DFT results

crystal & symmetry & system & theory & remark & result & measured \\
\hline
CdGeSeSn$_3$Te$_4$ & P3m1 & - & r2SCANh & - & V/N 31.5 Å3/atom & - \\
O$_{16}$PbTh$_7$ & Fm$\bar{3}$m & - & DFT-HSE06 & - & computed band gap 2.42 eV & - \\
ordered CsSn$_{0.5}$Si$_{0.5}$Te$_2$ & P2$_1$/c & - & r2SCAN+rVV10 & - & bulk modulus B 14 GPa & - \\
O$_6$SnTi$_2$ & P$\bar{3}$1m & - & DFT-r2SCAN & - & phonon thermal conductivity κ$_{ph}$ in the direction where it is highest, from the Boltzmann equation with r2SCAN at room temperature 8.29 W m⁻¹ K⁻¹ & - \\
triclinic CuO$_4$W & - & - & HSE06, on the structure from r2SCAN+U & - & electronic dielectric constant 4.87 & electronic permittivity = 4.5 (along c, fit to index dispersion from interference fringes) \\
Ta3NbN4 & P-6m2 & - & Meep, on r2SCAN & - & extinction ratio of the wire grid at 365 nm 42.5 dB; transmission of the wire grid at 365 nm 60 % & - \\
SrB2O4 & R-3c & - & DFT-r2SCAN & - & electronic dielectric constant 2.64 & - \\
CoIrSb6 & Pccm & - & DFT-r2SCAN & - & volumetric mass density 8.38 g/cm^3; energy above the lowest-energy combination of other phases 7 meV/atom; cohesive energy (E$_{coh}$) 3.66 eV/atom & - \\
Al$_4$Ga$_4$OsRu$_3$ & C2 & gap: own, wavelength: 365, period: 100, width: 30, height: 150 & Meep, on r2SCAN & - & extinction ratio of the wire grid at 365 nm 39.3 dB; transmission of the wire grid at 365 nm 62 % & - \\
Co$_2$I$_3$N$_5$Ti$_{10}$ & P$\bar{4}$m2 & - & DFT-r2SCAN & the magnetic order is undecided & net magnetization 0.07 Bohr magnetons per atom & - \\
NdPrTe$_2$ & P6$_3$mc & - & r2SCAN+rVV10 & 4f moments left out & net magnetization 0.00 Bohr magnetons per atom & - \\
AlN$_4$Ti$_3$ & Pm$\bar{3}$m & - & DFT-r2SCAN & - & heat of formation -1.70 eV/atom & - \\